formula & symmetry & system & experiment & theory & remark & cell volume per atom [A^3/atom] \\
\hline
HfWTi2O8 & C222, No. 21 & - & - & PET-OMat-S (machine-learned potential) & - & 12.9 \\
1T-SnSe2 & P-3m1 & +1.5% uniaxial strain along [11-20] & unstrained SnSe2 (P-3m1): volume 25.74 Å³/atom (diffraction) & LDA & - & 24.6 \\
SnSi3 & R3m & - & - & GGA-PBE & - & 24.0 \\
K2WCl6 & Fm-3m, No. 225 & - & - & GGA-PBE & - & 27.8 \\
GaBNP & P3m1, No. 156 & - & - & rev-vdW-DF2 & - & 13.3 \\
Ni3Fe & R-3m & +1% uniaxial strain along [11-20] & unstrained Ni3Fe (Pm-3m): volume 11.14 Å³/atom (diffraction) & EAM (force field) & - & 10.8 \\
AuHgSn8 & C222, No. 21 & - & - & vdW-DF2 & - & 31.8 \\
HfSSe & P3m1 & +3% biaxial strain in the (0001) plane & - & rev-vdW-DF2 & - & 24.6 \\
Ge2Si5 & Cm, No. 8 & at 3 GPa & - & GGA-PBEsol & - & 20.2 \\
B2NAs & R3m, No. 160 & - & - & GGA-PBEsol & - & 9.7 \\
ilmenite-type AgBiO3 & - & -0.8% biaxial strain in the (0001) plane & unstrained AgBiO3 (R-3): volume 14.81 Å³/atom (diffraction) & GGA-PBEsol & - & 14.4 \\
Sc6InN7 & R-3m, No. 166 & - & - & PET-MAD-S 1.6 (machine-learned potential) & - & 11.4 \\
CuGaO2 & Cmc2_1, No. 36 & +3% biaxial strain in the (010) plane & unstrained CuGaO2 (R-3m): volume 11.32 Å³/atom (diffraction) & rev-vdW-DF2 & - & 12.0 \\
ordered Zn0.5Hg0.5S0.5Se0.5 & Pmm2, No. 25 & - & - & SCAN & - & 23.9 \\
CaZnPI & R3m, No. 160 & - & - & GGA-PBE & doubtful & 28.5 \\
Na2HCl & R-3m, No. 166 & +2% biaxial strain in the (0001) plane & - & revTPSS & - & 19.1 \\